Task: estimate the r²SCAN result for pyrochlore La₂Hf₂O₇.
Answer: cell volume per atom 14.2 Å^3/atom

Q: What does r²SCAN+rVV10 give for ThSiTe [I4/mmm]?
A: The cell volume per atom is 26.6 Å^3/atom.

Task: estimate the r²SCAN result for Lu₅Ga₃ [P6₃/mcm, No. 193].
Answer: cell volume per atom 23.8 Å^3/atom

Q: What does r²SCAN give for MgNi₄Ga₃ [R3̄m, No. 166]?
A: The cell volume per atom is 12.3 Å^3/atom.

Task: estimate the r²SCAN result for TlLaF₄ [P4/mmm, No. 123].
Answer: cell volume per atom 18.4 Å^3/atom

Task: estimate the r²SCAN result for Sc4In2O [I4/mmm].
Answer: cell volume per atom 20.5 Å^3/atom

In the lab, Sr2YNbO6 (P21/c) shows a volume of 14.05 Å³/atom (293 K, diffraction).
Task: estimate the r²SCAN result for double perovskite Sr₂YNbO₆.
Answer: cell volume per atom 14.1 Å^3/atom

Q: What does r²SCAN+rVV10 give for BiMgNi₂O₆ [R3, No. 146]?
A: The cell volume per atom is 10.5 Å^3/atom.

Q: What does r²SCAN+rVV10 give for Cd₄TeSe₃ [Pmm2, No. 25]?
A: The cell volume per atom is 29.8 Å^3/atom.

Q: What does r²SCAN give for NiCuAl [P3m1, No. 156]?
A: The cell volume per atom is 11.7 Å^3/atom.

Task: estimate the r²SCAN result for TiNbC₂ [R3̄m, No. 166].
Answer: cell volume per atom 10.7 Å^3/atom

Q: What does r²SCAN give for Ba₂S₃ [I4₁md, No. 109]?
A: The cell volume per atom is 29.2 Å^3/atom.

Q: What does r²SCAN give for La₂O [P4/mmm, No. 123]?
A: The cell volume per atom is 23.1 Å^3/atom.

Task: estimate the r²SCAN result for Ti₈ON₃ [Immm, No. 71].
Answer: cell volume per atom 12.2 Å^3/atom

Q: What does r²SCAN give for HfZr₂N [C222₁, No. 20]?
A: The cell volume per atom is 18.0 Å^3/atom.

Task: estimate the r²SCAN result for Ta5Ga2Si [I4/mcm].
Answer: cell volume per atom 16.3 Å^3/atom

Task: estimate the r²SCAN result for CaSc₂Te₄ [Pnma, No. 62].
Answer: cell volume per atom 30.1 Å^3/atom

Task: estimate the r²SCAN result for OsSi₂ [Cmce, No. 64].
Answer: cell volume per atom 14.1 Å^3/atom

Q: What does r²SCAN give for TaV₂C [Cmcm, No. 63]?
A: The cell volume per atom is 11.8 Å^3/atom.

In the lab, Cs2SeO4 (Pnma) shows a volume of 21.71 Å³/atom (diffraction).
Task: estimate the r²SCAN+rVV10 result for beta-K2SO4-type Cs2SeO4 [Pnma].
Answer: cell volume per atom 21.1 Å^3/atom

Task: estimate the r²SCAN result for ZrTiC [C2/m, No. 12].
Answer: cell volume per atom 15.2 Å^3/atom

Task: estimate the r²SCAN+rVV10 result for SiSe [Pnma, No. 62].
Answer: cell volume per atom 21.9 Å^3/atom

Task: estimate the r²SCAN result for Ca₄OSe₃ [P2₁, No. 4] (NM calculation).
Answer: cell volume per atom 27.8 Å^3/atom

Experiment gives HfSn (P213) a volume of 21.88 Å³/atom (diffraction).
Task: estimate the r²SCAN result for HfSn [P2₁3, No. 198].
Answer: cell volume per atom 22.5 Å^3/atom

Experimentally, LaScO3 (Pnma) has a volume of 13.31 Å³/atom (diffraction).
Q: What does r²SCAN give for perovskite LaScO₃?
A: The cell volume per atom is 13.3 Å^3/atom.

Q: What does r²SCAN give for Fe₅Ir₃ [P4/mmm, No. 123]?
A: The cell volume per atom is 13.0 Å^3/atom.

Task: estimate the r²SCAN result for Mg2ZrIn3 [Cmmm].
Answer: cell volume per atom 21.7 Å^3/atom

Task: estimate the r²SCAN result for AuCu3-type YSn₃ [Pm3̄m, No. 221].
Answer: cell volume per atom 25.9 Å^3/atom

In experiments on BaCdO2 (Pnma), the volume is 16.86 Å³/atom (diffraction).
Q: What does r²SCAN+rVV10 give for BaCdO₂ [Pnma, No. 62]?
A: The cell volume per atom is 16.7 Å^3/atom.

Experimentally, VPd2 (Immm) has a volume of 14.18 Å³/atom (diffraction).
Q: What does r²SCAN give for VPd₂ [Immm, No. 71]?
A: The cell volume per atom is 14.5 Å^3/atom.

Task: estimate the r²SCAN result for MnGa2 [P4/mmm].
Answer: cell volume per atom 16.3 Å^3/atom

Task: estimate the r²SCAN result for CaPbF4 [P4/mmm].
Answer: cell volume per atom 15.3 Å^3/atom